Simulation summary

r2SCAN gives GaBiSe3 (Cm, No. 8) an electronic permittivity of 8.89.
r2SCAN gives Pt2RbS3 (R-3m, No. 166) an electronic permittivity of 7.28, a lowest optical vibration at Γ of 39 cm⁻¹ and a highest vibration at Γ, with the longitudinal shift of 352 cm⁻¹.
r2SCAN gives K3F7 (C2/m, No. 12) an electronic permittivity of 2.58.
HSE06 predicts that rhombohedral AlBiO3 has an electronic permittivity of 5.10, a lowest optical vibration at Γ of 69 cm⁻¹ and a highest vibration at Γ, with the longitudinal shift of 755 cm⁻¹.
r2SCAN predicts that PbCsF3 (R3c, No. 161) has an electronic permittivity of 2.83.
LDA predicts that NbTiYO6 (P21/c, No. 14) has an electronic permittivity of 5.93, a lowest optical vibration at Γ of 75 cm⁻¹ and a highest vibration at Γ, with the longitudinal shift of 862 cm⁻¹.
r2SCAN gives cubic BaF2 (Fm-3m, No. 225) an electronic permittivity of 2.27, a lowest optical vibration at Γ of 185 cm⁻¹ and a highest vibration at Γ, with the longitudinal shift of 340 cm⁻¹. Experiment gives BaF2 (Fm-3m) an electronic permittivity of 2.17 (fluorite, 298 K).
r2SCAN predicts that BiSbTeSe2 (P21/m, No. 11) has an electronic permittivity of 21.10. Experimentally, BiSbTeSe2 (alloy, R-3m) has an electronic permittivity of 35 (in the basal plane, infrared reflectance and interference fringes).
HSE06 gives LuAuO2 (R-3m) an electronic permittivity of 4.92, a lowest optical vibration at Γ of 83 cm⁻¹ and a highest vibration at Γ, with the longitudinal shift of 677 cm⁻¹.
r2SCAN gives TeO2 (P21/c) an electronic permittivity of 3.70. In experiments on TeO2 (alpha, tetragonal paratellurite, P41212), the electronic permittivity is 5.38 (single crystal, along c, 300 K, FT-IR reflectance).
r2SCAN gives Hf2LiCsS5 (Cm, No. 8) an electronic permittivity of 4.80.
r2SCAN predicts that NaLi3B4F16 (P2/m, No. 10) has an electronic permittivity of 1.79, a lowest optical vibration of 60 cm⁻¹, a highest vibration at Γ, with the longitudinal shift of 1205 cm⁻¹ and a polar coupling factor 1/ε∞ − 1/ε0 of 0.388.